First-principles data

According to rSCAN, monoclinic ordered Rb0.25K0.5Na0.25I in P2/m, monoclinic has a calculated direct band gap of 4.240 eV.
According to sX-LDA, monoclinic ordered Ca0.2Ba0.8Se0.6S0.4 in Cm, monoclinic has a calculated direct band gap of 2.662 eV.
According to HSEsol, ZnGeO3 in Amm2 (+3% uniaxial strain along [010], other dimensions held) has a calculated direct band gap of 3.120 eV.
At the DFT (LDA) level, tetragonal Ca2 H4 Pd1 in I4/mmm, tetragonal shows a calculated direct band gap of 0.669 eV.
According to DFT-PBEsol, vacancy-ordered double perovskite rubidium hexabromostannate in Fm-3m, cubic (+2.25% (001) biaxial strain, out-of-plane dimension fixed) has a calculated direct band gap of 1.215 eV.
According to DFT-HSE06, orthorhombic Ga2 N3 Sc1 in Imm2, orthorhombic (lattice fixed to that of ScIn2N3) has a calculated direct band gap of 2.438 eV.
At the DFT-r2SCAN level, GaAl2P3 in Imm2 (-2% uniaxial strain along [100]) shows a calculated direct band gap of 2.084 eV.
At the WC level, tetragonal C2 Si1 Ti1 in P-4m2, tetragonal shows a calculated direct band gap of 0.362 eV.
At the evGW@r2SCAN level, h-boron nitride in P6_3/mmc, hexagonal (+1.5% [0001]/[1-100] shear strain) shows a calculated direct band gap of 7.203 eV. Experiment gives BN (hexagonal (layered), P63/mmc) a smallest direct gap of 6.42 eV (film, 300 K, photocurrent excitation spectroscopy).
According to evGW0@r2SCAN, orthorhombic Mo1 O8 V2 in Cmm2, orthorhombic (-2.25% uniaxial deformation along [010], cell otherwise fixed) has a calculated direct band gap of 2.946 eV.
At the DFT-r2SCAN level, GaBP2 in P3m1 shows a calculated direct band gap of 1.321 eV.
According to DFT (LDA), tetragonal Cl2 Cs2 F4 Pt1 in I4/mmm, tetragonal (+2% uniaxial deformation along [001], cell otherwise fixed) has a calculated direct band gap of 1.900 eV.
According to GW (G₀W₀@r2SCAN), monoclinic As1 Ca1 H1 in P2_1/m, monoclinic (lattice fixed to that of SrAsH) has a calculated direct band gap of 2.301 eV.
At the DFT-HSE06 level, sphalerite (zinc sulfide) (under biaxial strain of -1% in the (110) plane) shows a calculated direct band gap of 3.404 eV. Experimentally, unstrained ZnS (cubic, F-43m) has a band gap of 3.68 eV (298 K).
At the DD-RSH-CAM level, tetragonal Ba1 Se4 W1 in I4_1/amd, tetragonal (under biaxial strain of +2% in the (001) plane) shows a calculated direct band gap of 2.404 eV.
According to HISS, rock-salt yttrium nitride in Fm-3m, cubic (uniaxially strained by +1.5% along [001]) has a calculated direct band gap of 2.096 eV, an E_strain of 2.947 meV/atom and a uniaxial stress σ (positive in tension) of 4.230 GPa. Experiment gives unstrained YN (Fm-3m) a smallest direct gap of 1.45 eV (powder, optical absorption edge).
According to M06-HF, alpha-Bi2SeO5 in Aem2, orthorhombic has a calculated direct band gap of 10.17 eV.
At the r2SCAN+D3(BJ)-ATM level, zinc-blende ZnSe in F-43m, cubic (uniaxially strained by -1.5% along [001]) shows a calculated direct band gap of 1.884 eV. Measurements on unstrained ZnSe (F-43m) find a band gap of 2.8 eV (bulk).
At the DFT-r2SCAN level, tetragonal magnesium germanium nitride in I-42d, tetragonal (external pressure of 6 GPa) shows a calculated direct band gap of 3.400 eV. As measured, MgGeN2 (Pna21) has a band gap of 4.28 eV (film, optical transmittance).
At the LDA (VWN) level, Rb3ClI2 in P-3m1 shows a calculated direct band gap of 3.386 eV.
At the DFT-HSE06 level, K2Ag2ThS4 in C2/m (+1.6% uniaxial strain along [100], other dimensions held) shows a calculated direct band gap of 2.430 eV, an E_strain of 1.543 meV/atom and a uniaxial stress σ (positive in tension) of 1.196 GPa.
At the DFT (LDA) level, SnSi2 in I-4m2 (at 2 GPa) (remark: doubtful: the gap is so narrow that the bands may be crossed or inverted) shows a calculated direct band gap of 0.241 eV.
At the DD-RSH-CAM level, ZnAl2Te4 in P-42m shows a calculated direct band gap of 2.334 eV.
At the DFT-HSE06 level, monoclinic C3 Ga1 N1 Si3 in Pm, monoclinic shows a calculated direct band gap of 4.220 eV.
According to GAM, MgCrO4 in P21/c has a calculated direct band gap of 2.582 eV.
At the DFT-HSE06 level, tetragonal Ag2 Be1 Se4 Sn1 in I-42m, tetragonal shows a calculated direct band gap of 0.745 eV.
At the evGW0@r2SCAN level, triclinic Bi1 Br3 Cl3 Li2 Rb1 in P1, triclinic (under biaxial strain of +1% in the (100) plane) shows a calculated direct band gap of 6.065 eV.
At the DD-RSH-CAM level, Mg3ZnO4 in P4/nmm shows a calculated direct band gap of 6.928 eV.
According to r2SCAN50, CaCN2 in P63/mmc has a calculated direct band gap of 7.456 eV.
According to DFT-r2SCAN, rhombohedral Ba2 I1 P1 in R-3m, rhombohedral has a calculated direct band gap of 1.562 eV.
At the DFT-HSE06 level, Mg2C3 in C2/m (+3.6% uniaxial strain along [001]) shows a calculated direct band gap of 2.649 eV, an E_strain of 3.308 meV/atom and a uniaxial stress σ (positive in tension) of 2.772 GPa.
According to revTPSS, rhombohedral Al4 Cd1 P4 Te1 in R3m, rhombohedral (uniaxially strained by -1% along [11-20]) (remark: doubtful: the gap is so narrow that the bands may be crossed or inverted) has a calculated direct band gap of 1.027 eV.